{"compound": "delta′-NbN", "space_group": "No. 194", "method": "DFT-PBEsol", "remark": "without LO-TO splitting", "top optical phonon [cm⁻¹]": 662}
{"compound": "L10 PtZn", "system": "pressure: 7.5 GPa", "method": "PET-OMAD-S (machine-learned potential)", "bulk modulus [GPa]": 226}
{"compound": "D022 VAl3", "space_group": "I4/mmm", "method": "DFT (LDA)", "mean Fermi velocity [10⁵ m/s]": 2.198}
{"compound": "antifluorite Li2S", "space_group": "Fm-3m", "method": "DFT (r2SCAN)", "hole mass (harmonic mean over directions) [m_e]": 0.741}
{"compound": "ScTi₃N₄", "space_group": "No. 221", "method": "DFT-PBEsol", "volume [Å³ per atom]": 9.7}
{"compound": "rock-salt NaBr", "space_group": "No. 225", "measured": "bulk modulus = 19.6 GPa (adiabatic)", "method": "DFT-PBEsol", "bulk modulus [GPa]": 22}
{"compound": "SrMg₂As₂", "space_group": "No. 164", "method": "PET-OMAD-S (machine-learned potential)", "remark": "without LO-TO splitting", "top optical phonon [cm⁻¹]": 263}
{"compound": "Ta4AsP3", "space_group": "C2", "method": "PET-OMAD-S (machine-learned potential)", "bulk modulus [GPa]": 197}
{"compound": "white tin (Sn)", "system": "pressure: 2 GPa", "measured": "Sn (beta-Sn, body-centred tetragonal, I41/amd) at ambient pressure: highest zone-centre phonon = 125.1 cm⁻¹ (300 K, Raman scattering)", "method": "GFN1-xTB (tight binding)", "remark": "without LO-TO splitting", "top optical phonon [cm⁻¹]": 214}
{"compound": "HfNbCSi", "space_group": "No. 123", "method": "DFT-PBE", "volume [Å³ per atom]": 15.1}
{"compound": "Al2PAs", "space_group": "P3m1", "system": "-1.2% biaxial strain in the (11-20) plane", "method": "DFT-PBE", "volume [Å³ per atom]": 21.9}
{"compound": "AlB2-type YB₂", "system": "ε_[112̄0] = -1%, uniaxial", "method": "MACE-MPA-0 (machine-learned potential)", "lowest optical phonon at the zone centre (negative if imaginary) [cm⁻¹]": 326.1}
{"compound": "wurtzite Si₀.₅Ge₀.₅", "method": "DFT-PBEsol", "volume [Å³ per atom]": 21.2}
{"compound": "YAl₂", "space_group": "No. 227", "method": "vdW-DF2", "density of states within about 0.2 eV of the Fermi level [states/eV per atom]": 0.586}
{"compound": "TiTaAg₂", "space_group": "No. 187", "system": "cell parameters taken from TiTaCu₂", "method": "DFT (r2SCAN)", "mean distance to the nearest neighbour [Å]": 2.731, "mean distance from the Ag site to its 12 nearest neighbours [Å]": 2.755}
{"compound": "Ti₂NbTaN₄", "space_group": "No. 65", "method": "DFT-PBEsol", "volume [Å³ per atom]": 9.9}